Calculated properties

formula & space group & system & functional & result & experiment \\
\hline
orthorhombic PtCuAsS₂ & Cmc2₁, orthorhombic & uniaxial [010] strain of +2.4% & r2SCAN meta-GGA & a-axis lattice constant 3.724 Å; b-axis length 16.21 Å; unit-cell parameter c 5.854 Å; density ρ 7.476 g/cm³; average nearest-neighbor distance 2.299 Å; shortest As–neighbor distance in the first coordination shell 2.282 Å & PtCuAsS2 (Cmc21): a = 3.756, b = 15.876, c = 5.852 Å (diffraction, on the paper's own axes); unstrained PtCuAsS2 (daomanite, Ama2): density = 7.57 g/cm³ \\
orthorhombic sodium metasilicate & Cmc2₁, orthorhombic & ε_biax = +2.4% in the (010) plane & DFT (PBEsol) & a-axis lattice constant 10.80 Å; b-axis length 5.978 Å; unit-cell parameter c 4.935 Å; density ρ 2.545 g/cm³; average nearest-neighbor distance 1.856 Å; shortest Si–neighbor distance in the first coordination shell 1.615 Å & Na2SiO3 (Cmc21): a = 10.43, b = 6.02, c = 4.81 Å (diffraction, on the paper's own axes); unstrained Na2SiO3 (orthorhombic, Cmc21): density = 2.61 g/cm³ (293 K) \\
Sb2Te3 & Pnma & - & r2SCAN+D3(BJ) & a-axis lattice constant 13.01 Å; b-axis length 4.240 Å; unit-cell parameter c 12.16 Å; density ρ 6.206 g/cm³; average nearest-neighbor distance 2.873 Å; minimum Sb–neighbor distance d_min 2.815 Å & Sb2Te3 (R-3m): density = 6.5 g/cm³ (300 K) \\
monoclinic Pb₂Si₂Se₃Te₃ & Cm, monoclinic & - & rVV10 & a-axis lattice constant 22.18 Å; b-axis length 3.761 Å; unit-cell parameter c 7.146 Å; density ρ 6.183 g/cm³; average nearest-neighbor distance 2.662 Å; angle between the a and c axes of the conventional cell 100.7 ° & - \\
hexagonal rubidium magnesium fluoride & - & ε_biax = +2.4% in the (0001) plane & DFT (PBEsol) & a-axis lattice constant 5.969 Å; unit-cell parameter c 14.05 Å; density ρ 3.833 g/cm³; average nearest-neighbor distance 2.193 Å; shortest Rb–neighbor distance in the first coordination shell 2.875 Å; distance from Rb to its farthest first-shell neighbor 3.054 Å & unstrained RbMgF3 (6-layer polytype, P63/mmc): a = 5.837, c = 14.209 Å (single crystal, 301 K, single-crystal X-ray diffraction) \\
3R-MoS2 & R3m & at 2 GPa & PBE+D3(BJ) & a-axis lattice constant 3.136 Å; unit-cell parameter c 17.51 Å; density ρ 5.344 g/cm³; average nearest-neighbor distance 2.392 Å; shortest S–neighbor distance in the first coordination shell 2.391 Å; distance from S to its farthest first-shell neighbor 2.393 Å & MoS2 (3R, R3m) at ambient pressure: density = 5.0098 g/cm³ (single crystal); MoS2 (molybdenite-3R, R3m) at ambient pressure: a = 3.16, c = 18.45 Å \\
rhombohedral Ge₃Ga₂Te₆ & R3m, rhombohedral & ε_biax = -1% in the (0001) plane & rev-vdW-DF2 & a-axis lattice constant 4.067 Å; unit-cell parameter c 62.43 Å; density ρ 6.254 g/cm³; average nearest-neighbor distance 2.807 Å; shortest Te–neighbor distance in the first coordination shell 2.786 Å; distance from Te to its farthest first-shell neighbor 2.956 Å & - \\
monoclinic Hf₃TiNb₂N₆ & C2/m, monoclinic & uniaxial [001] strain of -1.5% & r2SCAN meta-GGA & a-axis lattice constant 13.74 Å; b-axis length 3.166 Å; unit-cell parameter c 6.192 Å; density ρ 10.83 g/cm³; average nearest-neighbor distance 2.186 Å; shortest Hf–neighbor distance in the first coordination shell 2.155 Å & - \\
monoclinic La₄Y₂O₉ & C2/m, monoclinic & ε_biax = -2.25% in the (001) plane & r2SCAN meta-GGA & a-axis lattice constant 13.42 Å; b-axis length 3.761 Å; unit-cell parameter c 9.019 Å; density ρ 6.525 g/cm³; average nearest-neighbor distance 2.319 Å; shortest La–neighbor distance in the first coordination shell 2.329 Å & - \\
hexagonal TaNbCo₆ & P6̄m2, hexagonal & ε_biax = -2.4% in the (0001) plane & DFT (PBEsol) & a-axis lattice constant 4.986 Å; unit-cell parameter c 4.166 Å; density ρ 11.62 g/cm³; average nearest-neighbor distance 2.409 Å; shortest Nb–neighbor distance in the first coordination shell 2.494 Å; distance from Nb to its farthest first-shell neighbor 2.569 Å & - \\
monoclinic Ti₅Nb₂NiSi₈ & Pm, monoclinic & ε_biax = +2% in the (001) plane & DFT (PBEsol) & a-axis lattice constant 5.012 Å; b-axis length 3.676 Å; unit-cell parameter c 12.85 Å; density ρ 4.988 g/cm³; average nearest-neighbor distance 2.449 Å; shortest Nb–neighbor distance in the first coordination shell 2.531 Å & - \\
ZrTaSiGe & Pmm2 & - & DFT (PBE) & a-axis lattice constant 3.752 Å; b-axis length 7.707 Å; unit-cell parameter c 4.856 Å; density ρ 8.819 g/cm³; average nearest-neighbor distance 2.677 Å; shortest Si–neighbor distance in the first coordination shell 2.650 Å & - \\
orthorhombic CoNi₃Si₈ & Cmmm, orthorhombic & ε_biax = +3% in the (001) plane & DFT (PBE) & a-axis lattice constant 7.892 Å; b-axis length 11.12 Å; unit-cell parameter c 3.737 Å; density ρ 4.653 g/cm³; average nearest-neighbor distance 2.351 Å; shortest Co–neighbor distance in the first coordination shell 2.329 Å & - \\
orthorhombic RuIr₂NbO₈ & Cmm2, orthorhombic & ε_biax = +1% in the (001) plane & DFT (PBEsol) & a-axis lattice constant 6.508 Å; b-axis length 6.628 Å; unit-cell parameter c 6.104 Å; density ρ 8.911 g/cm³; average nearest-neighbor distance 1.975 Å; shortest Ir–neighbor distance in the first coordination shell 1.977 Å & - \\
hexagonal Sc₂AgTiN₄ & P6̄m2, hexagonal & ε_biax = -1% in the (0001) plane & DFT (PBEsol) & a-axis lattice constant 3.542 Å; unit-cell parameter c 9.259 Å; density ρ 4.981 g/cm³; average nearest-neighbor distance 2.034 Å; shortest Ag–neighbor distance in the first coordination shell 2.045 Å; distance from Ag to its farthest first-shell neighbor 2.045 Å & - \\
Sr3ZrHfTiO9 & Amm2 & at 6 GPa & r2SCAN meta-GGA & a-axis lattice constant 4.022 Å; b-axis length 5.671 Å; unit-cell parameter c 17.06 Å; density ρ 6.183 g/cm³; average nearest-neighbor distance 2.115 Å; shortest Sr–neighbor distance in the first coordination shell 2.648 Å & - \\